Computed values

When Ba2GeS4 (Ama2) (on the lattice of Ba2SiS4) is calculated with DD-r²SCANH, the calculated band gap is 4.4 eV.
We ran DFT-r2SCAN on WRu3Si4 (R3) (+0.75% shear strain between [11-20] and [1-100]) and found that its calculated band gap is 0.0 eV.
We ran r²SCAN+rVV10 on YAlSe3 (R3m) and found that its calculated band gap is 1.6 eV.
We ran GW (G0W0 from HSE06) on B2NP (Pmn2_1) (+1.8% shear strain between [100] and [010]) and found that its calculated band gap is 1.3 eV.
We ran mBEEF on RhNiCu2 (Fm-3m) (on the lattice of RhNiZn2) and found that its calculated band gap is 0.0 eV.
When Mg4SeTe3 (I-42m) (+0.8% biaxial strain in the (001) plane) is calculated with DFT-HSE06, the calculated band gap is 3.0 eV.
When K3ScCl6 (R-3) is calculated with TASK, the calculated band gap is 5.4 eV.
We ran r²SCAN+D4 on trigonal AgC2N3 (+6.75% shear strain between [0001] and [11-20]) and found that its calculated band gap is 3.6 eV.
We ran DFT-HSE06 on Sc2InGaO6 (P-3m1) (-2% uniaxial strain along [0001]) and found that its calculated band gap is 3.7 eV.
When Zr2GeSiO8 (I-4) is calculated with DD-RSH-CAM, the calculated band gap is 7.4 eV.
When MoP (Cmcm) (on the lattice of CrP) is calculated with TM, the calculated band gap is 0.0 eV. In the lab, unstrained MoP (P-6m2) shows a band gap of 0 eV (a metal, no gap).
We ran DFT-HSE06 on InGa3N4 (P-4m2) and found that its calculated band gap is 2.0 eV. In the lab, In0.25Ga0.75N (alloy, wurtzite, P63mc) shows a band gap of 2.71 eV (film, spectroscopic ellipsometry).
We ran mBJ on ilmenite-type MgGeO3 (R-3) (+3% biaxial strain in the (10-10) plane, other dimensions held) and found that its calculated band gap is 5.5 eV. In experiments on unstrained MgGeO3 (Pbca), the optical gap is 5.68 eV (polycrystal, 295 K, diffuse reflectance).
We ran GW (G0W0 from PBE) on γ-FeSi2 (-1% biaxial strain in the (111) plane) and found that its calculated band gap is 0.0 eV. In experiments on unstrained FeSi2 (β, Cmce), the band gap is 0.85 eV (direct, approximate).
When ZrTi2InB (P4/mmm) is calculated with DFT-r2SCAN, the calculated band gap is 0.0 eV.
When WTaMo4 (Cmmm) is calculated with DFT-HSE06, the calculated band gap is 0.0 eV.
When Be2Zn3CdSe2Te4 (C2) (-2% uniaxial strain along [100]) is calculated with DFT (LDA), the calculated band gap is 1.1 eV.
When BaSrMg4Ag6 (P6/mmm) (+4.5% biaxial strain in the (10-10) plane, other dimensions held) is calculated with OFR2, the calculated band gap is 0.0 eV.
We ran DFT-HSE06 on Cu2HgSiS4 (I-42m) and found that its calculated band gap is 1.6 eV.
When Hf2ZrTiO8 (Imm2) is calculated with DD-RSH-CAM, the calculated band gap is 5.4 eV.
When ZnSnSb2 (I-42d) (-0.75% biaxial strain in the (110) plane) is calculated with DFT-HSE06, the calculated band gap is 0.5 eV. As measured, unstrained ZnSnSb2 (I-42d) has a band gap of 0.4 eV.
When delafossite ScCuO2 (R-3m) is calculated with DFT-HSE06, the calculated band gap is 3.6 eV. As measured, it has an optical gap of 3.88 eV (3-layer polytype, powder, UV-vis absorption spectra).
When Zn2As3Br (C2/c) is calculated with N12-SX, the calculated band gap is 2.1 eV.
We ran DFT-HSE06 on Mn4S3Te (Cm) (on the lattice of Cd4S3Te) and found that its calculated band gap is 1.3 eV.
We ran DFT-PBEsol on RuB (P6_3/mmc) and found that its calculated band gap is 0.0 eV.
When CaIrSn (P4/nmm) (at 4.5 GPa) is calculated with AM05, the calculated band gap is 0.0 eV.
We ran DFT-HSE06 on Al4PSb3 (Amm2) and found that its calculated band gap is 1.0 eV.
When SnGe (Cmc2_1) is calculated with TM, the calculated band gap is 0.0 eV.
We ran DD-RSH-CAM on AlB3N4 (P-43m) (-1.5% uniaxial strain along [110]) and found that its calculated band gap is 5.7 eV.
We ran DFT-HSE06 on Co4PdPt3 (I4/mmm) (remark: doubtful: it relaxed to a cell whose proportions differ from the given one's by over 8%) and found that its calculated band gap is 0.0 eV.
We ran DFT-HSE06 on BeZn3SeTe3 (Cm) and found that its calculated band gap is 2.0 eV.
We ran DFT-HSE06 on BeCd3Te2Se2 (Cmm2) and found that its calculated band gap is 1.7 eV.